Calculated properties

* Ir$_{3}$AgCu$_{4}$ (space group Cm), ε$_{biax}$ = -1% in the (001) plane: r²SCAN mean atomic volume 13 Å³ per atom
* Ag5Li3 (space group P4/mmm), +1% biaxial strain in the (110) plane: GGA-PBEsol mean atomic volume 17 Å³ per atom
* Pb$_{6}$S$_{2}$SeTe$_{3}$ (space group Pmmm): HSE mean atomic volume 31 Å³ per atom
* Al$_{2}$PbZrO$_{6}$ (space group R3), R3-ordered, unlike-pair fraction 54%: GGA-PBEsol mean atomic volume 11 Å³ per atom
* CrB-type NbB (space group Cmcm), -1% uniaxial strain along [100]: PET-OMAD-S (machine-learned potential) mean atomic volume 11 Å³ per atom [measured: unstrained NbB (Cmcm): volume 11.39 Å³/atom (diffraction)]
* In$_{2}$Ga$_{2}$Te$_{3}$S$_{3}$ (space group Cm): r²SCAN+D3(BJ) mean atomic volume 27 Å³ per atom
* Hf$_{2}$SnS$_{4}$Se$_{2}$ (space group P3m1), at p = 2 GPa: r²SCAN+rVV10 mean atomic volume 22 Å³ per atom
* BaCa$_{3}$Au$_{6}$Cu$_{2}$ (space group R3m): r²SCAN mean atomic volume 21 Å³ per atom
* rock-salt aluminium nitride: rVV10 mean atomic volume 9 Å³ per atom [measured: AlN (P63mc): volume 10.43 Å³/atom (diffraction)]
* Ga$_{4}$NP$_{2}$As (space group Cm), under uniaxial strain of +1.5% in the [001] direction: PET-OMat-S (machine-learned potential) mean atomic volume 19 Å³ per atom
* B2 W$_{0.5}$Mo$_{0.5}$: GGA-PBEsol mean atomic volume 16 Å³ per atom
* Si2H4O2SSe (space group Pc): rVV10 mean atomic volume 15 Å³ per atom
* Ca$_{2}$PbBiO$_{6}$ (space group R3): GGA-PBEsol mean atomic volume 15 Å³ per atom
* Ti3Ag3Au (space group Cmcm), Cmcm order with 44% unlike pairs: GGA-PBEsol mean atomic volume 16 Å³ per atom
* LiNbIrAl (space group P4$_{2}$22): SevenNet-0 (machine-learned potential) mean atomic volume 15 Å³ per atom
* GaLuO$_{3}$ (space group R3m): r²SCAN mean atomic volume 13 Å³ per atom
* Sc5AgSeS7 (space group R3m): PET-OMat-S (machine-learned potential) mean atomic volume 23 Å³ per atom
* CN (space group Pnnm), at 16 GPa: HSE mean atomic volume 6 Å³ per atom
* Mg$_{2}$RuCu (space group P4/mmm), ε$_{biax}$ = +2% in the (110) plane: GGA-PBEsol mean atomic volume 15 Å³ per atom
* CaLiGa$_{3}$ (space group I$\bar{4}$m2): r²SCAN+SOC mean atomic volume 19 Å³ per atom
* Sc2IrNi2Pt (space group C2/m): PET-OMat-S (machine-learned potential) mean atomic volume 15 Å³ per atom
* ordered BeS$_{0.2}$Te$_{0.8}$ (space group Imm2): r²SCAN mean atomic volume 21 Å³ per atom
* PtPdNi$_{2}$SiGe$_{3}$ (space group Pm), under uniaxial strain of -0.8% in the [001] direction: SevenNet-l3i5 (machine-learned potential) mean atomic volume 15 Å³ per atom
* VCrPt$_{6}$ (space group P4/mmm), ε$_{biax}$ = -1.5% in the (001) plane: r²SCAN mean atomic volume 15 Å³ per atom